Q: What does r2SCAN give for Fe$_{2}$CaS$_{4}$ (C2/c, no. 15)?
A: The theoretical least direct gap is 1.27 eV.

Task: estimate the r²SCAN+U+rVV10 result for MnTl$_{3}$Br$_{5}$ (P6$_{3}$/mcm, no. 193).
Answer: magnetic moment 0.00 μB/atom

Task: estimate the PBE result for Na4WO5 (C2/m).
Answer: magnetic moment 0.00 μB/atom

Q: What does r2SCAN give for IrRbO$_{2}$ (R-3m, no. 166)?
A: The volume is 13.8 Å³/atom.

Task: estimate the HSE06 result for Lu$_{2}$SeO$_{6}$ (P321, no. 150).
Answer: magnetic moment 0.00 μB/atom

Q: What does diffusion Monte Carlo on cohesion (with LDA's fixed nodes, against r²SCAN) give for Mg3P2 (Ia-3)?
A: The correction by diffusion Monte Carlo to the cohesive energy is -0.10 eV per atom.

Q: What does r²SCAN+U give for Cr$_{2}$Lu$_{2}$O$_{7}$ (P4$_{1}$2$_{1}$2, no. 92)?
A: The density is 6.74 g/cm³ and the energy above competing phases is 85 meV/atom.

Task: estimate the r2SCAN result for CoNbB (P-62m, no. 189).
Answer: shear modulus 164 GPa and Young's modulus 407 GPa

Q: What does DD-r²SCANH with spin-orbit coupling give for NiCs$_{2}$Sb$_{2}$ (Cmcm, no. 63)?
A: The excess of the least direct gap over the band gap by DD-r2SCANH is 0.06 eV.

Task: estimate the r²SCAN+U result for Mn$_{2}$Na$_{3}$Sb$_{3}$O$_{12}$ (P1, no. 1) (remark: the magnetic order is undecided).
Answer: largest atomic moment 4.23 μB, magnetisation 0.10 T and lead of parallel spins over the best other order -1 meV per magnetic atom

Q: What does r²SCAN+rVV10 give for BiPb$_{3}$Pt (P4$_{2}$/mnm, no. 136)?
A: The magnetic moment is 0.00 μB/atom.

Task: estimate the r²SCAN+U result for Al$_{2}$CoCs$_{2}$O$_{5}$ (R-3m, no. 166).
Answer: largest atomic moment 2.30 μB, magnetisation 0.00 T and lead of parallel spins over the best other order -1 meV per magnetic atom

Q: What does r2SCAN give for AcRhN (P4/mmm, no. 123)?
A: The theoretical band gap is 0.00 eV.

Task: estimate the r2SCAN result for RuV$_{4}$C$_{3}$ (R-3m, no. 166).
Answer: formation energy -0.50 eV/atom

Task: estimate the r2SCAN result for LiSiBO$_{4}$ (R3, no. 146).
Answer: volume 9.2 Å³/atom
As measured, LiSiBO4 (I-4) has a volume of 9.29 Å³/atom (diffraction).

Task: estimate the r²SCANh result for CuKSe (P6$_{3}$/mmc, no. 194).
Answer: magnetic moment 0.00 μB/atom

Task: estimate the rev-vdW-DF2 result for Hg$_{5}$Te$_{2}$I$_{2}$ (C2/m, no. 12).
Answer: magnetic moment 0.00 μB/atom

Task: estimate the r2SCAN result for Mo$_{2}$TiH$_{6}$ (Immm, no. 71).
Answer: magnetic moment 0.00 μB/atom

Q: What does PBE give for KClO$_{4}$ (F-43m, no. 216)?
A: The volume is 18.8 Å³/atom.
In experiments on it, the volume is 17.37 Å³/atom (diffraction).

Task: estimate the r2SCAN result for CaLiN (Cmcm, no. 63).
Answer: volume 15.1 Å³/atom

Task: estimate the r2SCAN result for PtScGe (P-6m2, no. 187).
Answer: formation energy -1.10 eV/atom

Task: estimate the r²SCAN+rVV10 result for Cs3SrBr5 (C2/c).
Answer: magnetic moment 0.00 μB/atom

Task: estimate the r2SCAN result for EuLi$_{2}$SiSe$_{4}$ (I-42m, no. 121).
Answer: largest atomic moment 6.92 μB, magnetisation 0.00 T and lead of parallel spins over the best other order -1 meV per magnetic atom

Q: What does r²SCAN+U give for CrFeLa$_{2}$SrO$_{7}$ (P4$_{2}$nm, no. 102)?
A: The formation energy is -3.03 eV/atom.

Task: estimate the r2SCAN result for Ni$_{2}$Lu Laves phase (Fd-3m, no. 227).
Answer: volume 14.3 Å³/atom
When it is measured, the volume is 14.69 Å³/atom (diffraction).

Task: estimate the PBE result for WBeB (P4/nmm).
Answer: volume 9.5 Å³/atom

Task: estimate the r2SCAN result for Ta$_{2}$CaC$_{3}$ (P-3m1, no. 164).
Answer: formation energy -0.43 eV/atom

Task: estimate the HSE06 result for TiNaCsS$_{3}$ (Cmcm, no. 63).
Answer: theoretical band gap 2.25 eV

Task: estimate the rVV10 result for AsHBr2 (P21).
Answer: formation energy -0.26 eV/atom

Q: What does r²SCAN+rVV10 give for MgSr$_{2}$S$_{3}$ (P-3m1, no. 164)?
A: The volume is 23.7 Å³/atom.

Task: estimate the r²SCAN+rVV10 result for WOBr$_{3}$ (P4$_{2}$/mnm, no. 136).
Answer: density 5.94 g/cm³, energy above competing phases -24 meV/atom and cohesive energy 4.23 eV/atom
Measurements on WOBr3 (phase not stated) find a density of 5.87 g/cm³.

Q: What does r2SCAN give for NaH$_{2}$BS$_{3}$O$_{12}$ (C2, no. 5)?
A: The electronic permittivity by r2SCAN is 2.01.